PBE+rVV10L gives Ru2Br3I3 in Amm2 a calculated band gap of 0.00 eV.

HSE gives Sc2InN3 in P-3m1, No. 164 (-1% uniaxial strain along [0001]) a calculated band gap of 2.19 eV.

GGA-PBE gives BaCaTi2O6 in P4/mmm, No. 123 (-1.6% uniaxial strain along [110]) a volume of 12.3 Å³/atom.

RPBE gives TiTaAlC in P63mc (remark: doubtful: it includes the strain energy of another functional's geometry) an energy relative to the P-3m1 order with 0% unlike pairs of -34.23 meV/atom.

PET-OMat-S (machine-learned potential) predicts that L11 NiCu (at 1.5 GPa) has a volume of 11.1 Å³/atom.

GGA-PBEsol gives Ga3AlAs4 in Pmm2, No. 25 (-1% biaxial strain in the (100) plane) a volume of 22.4 Å³/atom.

GGA-PBE predicts that wurtzite AlSb (+2.4% biaxial strain in the (0001) plane, other dimensions held) has a lowest optical phonon at the zone centre (negative if imaginary) of 49.10 cm⁻¹.

As measured, Ni3Fe (Pm-3m) at ambient pressure has an ordered moment of 2.97 μB (for Fe, neutron diffraction). WC predicts that Ni3Fe in R-3m, No. 166 (at 9 GPa) has a density of states within about 0.2 eV of the Fermi level of 1.145 states/eV per atom, a mean Fermi velocity of 2.823 10⁵ m/s, a spin polarisation near the Fermi level of -63.43 % and a largest spin moment on one atom of 2.380 μB.